Within ADP (force field), Nb in Fm-3m, cubic (remark: doubtful: the cell is unstable against strain in DFT) is found to have an elastic stiffness constant C11 of 191.2 GPa, an elastic stiffness constant C12 of 255.4 GPa and an elastic stiffness constant C44 of 69.51 GPa. GaN in P-6m2, hexagonal was studied in r²SCAN+rVV10 (remark: without LO-TO splitting), where its highest optical phonon frequency at Γ equals 737 cm^-1. Measurements on GaN (F-43m) find a highest zone-centre phonon of 552 cm⁻¹. Within DFT-PBE, KRbCu2O3 in R-3m (at 3 GPa) is found to have a DOS within ~0.2 eV of E_F of 0.525 states/eV per atom. GeSi2N4 in Pm (+0.5% uniaxial strain along [100]) was studied in PET-OMAD-S (machine-learned potential), where its strain energy equals 0.242 meV per atom and its uniaxial stress (tension positive) equals 1.349 GPa. Within PET-OMat-S (machine-learned potential), Pt3CoGeSi3 in Pm is found to have a heat of formation of -0.58 eV per atom. Within GFN1-xTB (tight binding), AgBr in F-43m, cubic (biaxially strained by +1.5% in the (001) plane) is found to have a volume of 31.8 A^3/atom. In experiments on unstrained AgBr (Fm-3m), the volume is 24.07 Å³/atom (diffraction). Within DFT-r2SCAN, BaSrHfSnO₆ in Pmmm, orthorhombic (uniaxial strain ∥ [010]: -0.8%) is found to have a lattice constant a of 4.140 Å, a lattice parameter b of 5.765 Å, a unit cell dimension c of 5.840 Å, a mass density of 7.364 g/cm^3, an avg. NN distance r_NN of 2.218 Å and a distance from oxygen to the closest atom in its first coordination shell of 2.043 Å. Within PBE+D4, CuSe in F-43m, cubic is found to have an elastic stiffness constant C44 of 15.13 GPa, a Poisson's ratio from the Hill-averaged bulk and shear moduli of 0.443, an aggregate compressional wave velocity V_P of 3.942 km s⁻¹, a speed of sound (shear waves, polycrystal) of 1.265 km s⁻¹ and a Debye temperature from elastic constants of 157.2 K.